Simulation summary

Task: estimate the LDA result for a Ga2AlAsSb2(11-20) slab (P3m1) (d_slab = 8.5 Å) (remark: doubtful: it includes the strain energy of another functional's geometry).
Answer: surface energy 0.6 J/m2

Task: estimate the r2SCAN result for a MoFe2B4(001) slab (Immm) (d_slab = 6.3 Å) (remark: doubtful).
Answer: work function 4.3 eV

Task: estimate the PBEsol result for Ag2AlGaAs2I2 (C2).
Answer: volume 28 Å³/atom

Task: estimate the PBEsol result for Mg3P2O8 (R-3m).
Answer: electron effective mass 0.42 m_e

Q: What does PBE0 give for WCrO6 (Amm2) (remark: doubtful)?
A: The calculated band gap is 3.1 eV.

Q: What does RPBE give for a hcp rhodium(10-11) slab (P63/mmc) (d_slab = 10.3 Å)?
A: The density of states within about 0.2 eV of the Fermi level is 1.724 states/eV per atom.

Q: What does PET-OMat-S (machine-learned potential) give for a trirutile cobalt tantalate(001) slab (d_slab = 9.0 Å)?
A: The surface energy is 1.8 J/m2.

Task: estimate the PBEsol result for Mg4AlSb (R-3m) (remark: without LO-TO splitting).
Answer: highest zone-center phonon 313 cm-1

Experiment gives undoped Si3N4 (amorphous) a band gap of 5.0 eV (approximate value).
Task: estimate the HSE06@PBE result for C substituting for N (site 2 of 2) in β-Si3N4 (P63/m) (1 in 16).
Answer: calculated widest gap near the Fermi level 2.495 eV, calculated gap between filled and empty levels 1.679 eV, net spin moment of the cell 1 μB and largest spin moment on one atom 0.227 μB

Task: estimate the PET-OMat-S (machine-learned potential) result for ordered PtGe0.5Si0.5 (Pmn21).
Answer: volume 16 Å³/atom

Q: What does PBE give for a (10-10)-oriented film of zirconium nitride (ZrN) (around 11 Å in thickness)?
A: The work function is 3.9 eV.

Q: What does PBEsol give for an ordered W0.5Mo0.5Ge0.5Si1.5(010) slab (Amm2) (d_slab = 4.6 Å)?
A: The work function is 4.4 eV.

Task: estimate the PBE result for a (100)-oriented surface of platinum digermanide (PtGe2) (Pnnm) (d_slab = 8.7 Å).
Answer: mean distance to the nearest neighbour 2.485 Å, distance between the film's outermost nuclei 7.980 Å and shortest distance between two atoms 2.460 Å

Q: What does SCAN give for a (010)-oriented surface of sodium aluminate (NaAlO2) (Pna21) (d_slab = 7.1 Å) (remark: doubtful: it includes the strain energy of another functional's geometry)?
A: The surface energy is 1.6 J/m2.

Q: What does PBEsol give for Ge incorporated on the Al sublattice (Ge_Al) in gahnite (zinc aluminate) (substituted fraction x = 1/8)?
A: The substitution energy is 5.7 eV.

When Li3Sb (P63/mmc) is measured, the volume is 19.88 Å³/atom (diffraction).
Q: What does MACE-MPA-0+D3(BJ) (machine-learned potential) give for alpha-lithium antimonide?
A: The volume is 18 Å³/atom.

Task: estimate the LDA result for a neutral Ru vacancy in C15 LaRu2 (Fd-3m) (24-atom cell).
Answer: density of states within about 0.4 eV of the Fermi level 1.316 states/eV per atom

Task: estimate the r²SCAN+rVV10 result for HfZrCoNi3Si4 (P2).
Answer: density of states within about 0.4 eV of the Fermi level 0.448 states/eV per atom, spin polarisation near the Fermi level -0.24 % and largest spin moment on one atom 1.010 μB

Q: What does r2SCAN give for InAuSn8 (C222)?
A: The calculated band gap is 0.0 eV.

In experiments on bulk PbS (Fm-3m), the band gap is 0.41 eV (bulk).
Q: What does PBEsol give for a rock-salt lead sulfide(110) slab (d_slab = 6.4 Å)?
A: The calculated band gap is 0.0 eV.

Q: What does LDA give for a neutral B antisite on the P site (B_P) (3-fold site) in InBP2 (P3m1) (36-atom supercell, referenced to the pure elements) (remark: doubtful: it includes the strain energy of another functional's geometry)?
A: The formation energy is 2.0 eV.

Experiment gives bulk GeBi2Te4 (R-3m) a band gap of 0.2 eV (0 K).
Q: What does HSE06 give for an ultrathin sheet of GeBi2Te4 (R-3m) (1L)?
A: The calculated band gap is 1.4 eV.

Task: estimate the PBE result for Zn substituting for Pd (9-fold site) in YPdAl (P31m) (1 in 9).
Answer: density of states within about 0.4 eV of the Fermi level 0.661 states/eV per atom

Q: What does RPBE give for a CSi3(11-20) slab (P3m1) (d_slab = 6.8 Å) (remark: doubtful: it includes the strain energy of another functional's geometry)?
A: The surface energy is 0.5 J/m2.

Task: estimate the r2SCAN result for Sn incorporated on the Bi sublattice (Sn_Bi) in indium bismuthide (InBi) (P4/nmm) (biaxial ε∥ = +0.5% on (001), 25% Sn).
Answer: density of states within about 0.4 eV of the Fermi level 0.448 states/eV per atom

Task: estimate the PBE result for a 4H-copper(10-10) slab (P63/mmc) (d_slab = 4.5 Å) (remark: doubtful: the k-mesh, or the interpolation on it, may be too coarse).
Answer: density of states within about 0.2 eV of the Fermi level 0.350 states/eV per atom

Task: estimate the LDA result for V substituting for Ti (next to 4 C and 2 N) in Ti4C3N (Pm-3m) (1 in 16) (remark: doubtful: it includes the strain energy of another functional's geometry).
Answer: substitution energy 1.2 eV

Q: What does PBE give for the (100) surface of SnP (I4mm) (5.8 Å film)?
A: The calculated band gap is 0.0 eV.

Task: estimate the PBE result for a neutral N antisite on the Si site (N_Si) in zinc silicon nitride (ZnSiN2) (P3m1) (36-atom supercell, referenced to the pure elements).
Answer: formation energy 3.1 eV

As measured, KF (Fm-3m) has an ionisation energy of 10.44 eV (photoelectric threshold).
Task: estimate the HSE06@PBE result for a (001)-oriented surface of potassium fluoride (KF) (Fm-3m) (d_slab = 10.8 Å).
Answer: ionization potential 7.8 eV

Task: estimate the LDA result for Mn3Co3AsSb2 (P-62m).
Answer: magnetic moment 1.1 μB/atom

Task: estimate the PET-MAD-S 1.6 (machine-learned potential) result for the (10-10) surface of ZnGeN2 (R-3m) (5.1 Å film).
Answer: surface energy 1.4 J/m2